First-principles data

Compound & Space group & System & Theory & Result & measured \\
\hline
Al4 As1 P1 Sb2 & Amm2 & pressure: 1 GPa & B3PW91 & volume 25.0 Å³ per atom & - \\
Ga1 S1 Te1 Tl1 & P3m1 & biaxially strained by +1% in the (0001) plane & vdW-DF-C09 & density of states within about 0.2 eV of the Fermi level 0.122 states/eV per atom; energy relative to the unstrained cell 0.820 meV/atom; mean in-plane stress, positive in tension 0.512 GPa & - \\
zinc tin trioxide & R32 & - & DFT (PBEsol) & theoretical smallest direct gap 1.198 eV & ZnSnO3 (R-3): band gap 3.7 eV (powder, optical absorption) \\
Bi2 Ge1 N1 & P63/mmc & - & SCAN & density of states within about 0.2 eV of the Fermi level 0.392 states/eV per atom & - \\
Fe2 Mn3 Ni1 Pt2 & Pmm2 & - & DFT (PBEsol) & spin polarisation near the Fermi level 19.77 %; largest spin moment on one atom 2.836 μB & - \\
Ge4SiC & P3m1 & at 10 GPa & DFT (PBEsol) & volume 16.6 Å³ per atom & - \\
Ba2 Hg1 Mo1 O6 & Fm-3m & - & DFT (PBEsol) & volume 14.9 Å³ per atom & - \\
Co3 Mn4 Pd1 & P4/mmm & - & DFT (PBEsol) & bulk modulus 198 GPa & - \\